Computed values

rhombohedral LaFeO3 (R-3c) (+2.4% biaxial strain in the (0001) plane) was studied in BEEF-vdW, where its volume equals 12 Å³/atom. Measurements on unstrained LaFeO3 (Pnma) find a volume of 12.11 Å³/atom (diffraction).
monoclinic ordered In0.5Al0.25Ga0.25S (#8) (ε_biax = +0.5% in the (010) plane) was studied in hybrid DFT (HSE06), where its theoretical band gap Eg equals 1.6 eV.
orthorhombic ScLa2Ge2 (#71) was studied in DFT (PBEsol), where its volume equals 25 Å³/atom.
Within hybrid DFT (HSE06), orthorhombic ordered Ta0.5Nb1.5Au (#38) is found to have a volume of 17 Å³/atom.
orthorhombic Ba2GeO4 (#70) (keeping the Ba2SiO4 lattice) was studied in DFT (r2SCAN) (remark: without LO-TO splitting), where its highest-frequency Γ mode without LO–TO splitting equals 757 cm^-1.
Within MACE-MPA-0+D3(BJ) (machine-learned potential), tetragonal GaAg2BO4 (#82) (ε_biax = -0.75% in the (001) plane) (remark: without LO-TO splitting) is found to have a highest-frequency Γ mode without LO–TO splitting of 843 cm^-1.
Within DFT (PBEsol), nitratine (NaNO3) is found to have an E_form of -1.1 eV atom⁻¹. As measured, NaNO3 (R-3c) has a formation enthalpy of -467.9 kJ/mol (298 K).
rhombohedral TaSe2 (#166) (uniaxial [11-20] strain of -1.5%) was studied in rSCAN, where its electronic DOS in a window of about ±0.2 eV centered on the Fermi energy equals 0.515 states/eV per atom and its Fermi velocity averaged over the Fermi surface equals 5.201 10⁵ m/s.
triclinic OsSi4P4 (#1) (+3% strain along the [010] axis, no transverse cell relaxation) was studied in hybrid DFT (HSE06), where its theoretical Eg^dir equals 2.647 eV.
Within PBEsol on HSE06 bands + spin-orbit coupling, tetragonal GaBP2 (#115) (uniaxial [100] strain of -0.8%) is found to have an electron mobility (directional average, 300 K) of 1335 cm²/Vs and a mean transverse electron mobility (⊥ to the loading axis, 300 K) of 1486 cm²/Vs.
Within vdW-DF-C09, tetragonal ZnPd2V (#123) is found to have a volume of 14 Å³/atom.
tetragonal ordered Sr0.8Ca0.2Te (#139) was studied in DFT (r2SCAN) (remark: doubtful), where its average electron effective mass equals 0.36 m_e.
monoclinic HgBr3 (#5) was studied in HSE12 (remark: doubtful: it relaxed to a cell whose proportions differ from the given one's by over 8%; without LO-TO splitting), where its highest-frequency Γ mode without LO–TO splitting equals 182 cm^-1.
tetragonal perovskite RuSrO3 (#140) (ε_biax = +0.5% in the (110) plane) was studied in PET-OMat-S (machine-learned potential), where its lowest zone-center optical phonon frequency (negative if imaginary) equals -82.49 cm^-1.
trigonal Ga2FeO4 (#164) was studied in LDA+U, where its electronic DOS in a window of about ±0.2 eV centered on the Fermi energy equals 0.226 states/eV per atom, its spin polarization near EF equals -90.50 % and its largest local spin magnetic moment μ_spin equals 3.828 μB.
Within DFT-LDA, monoclinic ordered Mg0.5Hg0.5Te0.5Se0.5 (#8) is found to have a volume of 29 Å³/atom.